According to PBEsol, delafossite silver indium oxide has a volume of 14.6 Å³ per atom. In experiments on it, the volume is 14.63 Å³/atom (diffraction).

According to PBEsol+D3, GaAlO3 (space group R3m) (at 1.5 GPa) has a volume of 10.0 Å³ per atom.